Calculated properties

* KSbV2O8 in R-3, on the lattice of KSbP2O8: DFT (PBE) calculated direct gap E_g,dir 2.737 eV
* hexagonal MnCoGe in P63/mmc, +2.4% biaxial strain in the (0001) plane, other dimensions held: DFT (PBE) net magnetization 1.08 Bohr magnetons per atom; vs expt.: unstrained MnCoGe (Ni2In type, P63/mmc): saturation moment per atom = 0.92 μB
* TiMo3N4 in P-6m2, #187: revPBE Fermi-level density of states 0.460 states/eV per atom
* Ti2IrNiSi2 in Pmn2_1, #31, -3% (100) biaxial strain: CHGNet 0.3.0 (machine-learned potential) strain energy 7.481 meV/atom, mean in-plane stress σ_∥ (positive = tensile) -3.196 GPa
* MnFePtNi in Pmmm, #47: MACE-MPA-0 (machine-learned potential) mean atomic volume 13.1 A^3/atom
* ZnIn5 in R32, -0.5% biaxial strain in the (0001) plane: DFT (r2SCAN) mean atomic volume 24.6 A^3/atom
* Sc4In3YN8 in Pm, #6, ε_biax = +1.6% in the (001) plane, all other strains zero: DFT (r2SCAN) mean nearest-neighbor separation 2.300 Å, shortest In–neighbor distance in the first coordination shell 2.293 Å, longest In–X distance (X = first-shell neighbor) 2.405 Å
* 2H delafossite copper gallium oxide: GW (G₀W₀@PBEsol) calculated direct gap E_g,dir 2.753 eV; vs expt.: CuGaO2 (Pna21): band gap = 1.47 eV (powder, diffuse reflectance absorption edge)
* La4Al3FeO12 in Im-3m, #229: DFT (PBE) (remark: doubtful) net magnetization 0.05 Bohr magnetons per atom
* Cd2SiGeO6 in R3, #146: DFT (LDA) (remark: doubtful) harmonic mean of the directional hole effective masses 2.259 m_e
* Nb2TiWO8 in Cm, #8, uniaxial strain ε = +1.5% along [001]: r2SCAN+SOC average DOS within approximately ±0.4 eV of the Fermi level 0.318 states/eV per atom
* Hf3ZrO8 in Pmm2, #25: DFT (PBE) crystal density 9.239 g/cc, mean nearest-neighbor separation 2.066 Å